Simulation summary

According to r2SCAN meta-GGA, zinc-blende InP (space group F-43m) has a bulk modulus of 68 GPa. Experimentally, InP (F-43m) has a bulk modulus of 71 GPa (cubic).
At the EAM (force field) level, AgAl3 (space group Pmmm) shows a volume of 16.7 Å³ per atom.
According to SevenNet-l3i5 (machine-learned potential), MgHfCoGa (space group F4̄3m) has an energy of formation of -0.24 eV per atom.
According to HSE06 hybrid DFT, Zr8CuAgGa2 (space group P422) has an energy of formation of -0.25 eV per atom.
According to HISS, Ti2Ru (space group Cmcm) (remark: doubtful: it includes the strain energy of another functional's geometry) has an energy relative to the P4/mmm structure of -27.70 meV/atom.
According to HSE06 hybrid DFT, Ti3Pt2CoAl3 (space group P-62m) has a density of states within about 0.2 eV of the Fermi level of 0.222 states/eV per atom.
According to optB88-vdW, Cu2IrZn (space group P4/mmm) (remark: doubtful: it includes the strain energy of another functional's geometry) has an energy of formation of -0.10 eV per atom.
According to BEEF-vdW, ScPt₆In (space group P4/mmm) has an energy of formation of -0.71 eV per atom.
According to DD-r2SCANH, methane (space group I4̄3m) has a computed band gap of 12.80 eV.
At the HSE06 hybrid DFT level, chromium tetraboride (space group Immm) (uniaxial strain ε = +0.8% along [100]) (remark: without LO-TO splitting) shows a top optical phonon of 996 cm⁻¹.
At the DFT (PBEsol) level, Al₃NP₂ (space group P6₃mc) shows an energy of formation of -0.59 eV per atom.
At the HSE06+D3(BJ) level, TiPt₂S₂Se₄ (space group P3m1) (under an applied pressure of 2 GPa) shows a density of states within about 0.2 eV of the Fermi level of 0.143 states/eV per atom.
According to BEEF-vdW, D022 tantalum trialuminide (+2% (001) biaxial strain) has a volume of 16.4 Å³ per atom. In experiments on unstrained TaAl3 (I4/mmm), the volume is 15.75 Å³/atom (293 K, diffraction).
According to PBEsol+D3(BJ), ordered MgGeP₀.₅Sb₁.₅ (space group C2) has a hole mass (harmonic mean over directions) of 0.112 m_e.
At the r2SCAN+SOC level, ZnAu2Al (space group P63/mmc) shows an energy of formation of -0.27 eV per atom.
According to DFT-LDA, ordered SiTe₁.₅S₀.₅ (space group Cm) (remark: doubtful: the gap is so narrow that the bands may be inverted) has a mean electron mass of 0.44 electron masses.